Simulation summary

| Crystal | Space group | Theory | Result | experiment |
|---|---|---|---|---|
| tetragonal Be1 Mo1 O4 | I-4 | G₀W₀@r2SCAN | theoretical minimum direct gap minus fundamental gap from G0W0, excluding exciton binding 0.16 eV | - |
| cubic Cr1 Na2 O4 | Fd-3m | r2SCAN+U | volume per atom 12 A^3/atom | Cr1 Na2 O4 (Cmcm): volume 13.84 Å³/atom (diffraction) |
| cubic Br6 Cs2 Mn1 | Fm-3m | r2SCAN+U | enthalpy of formation -1.4 eV atom⁻¹ | - |
| hexagonal Mo4 P3 Si1 | P-6m2 | DFT-r2SCAN | enthalpy of formation -0.6 eV atom⁻¹ | - |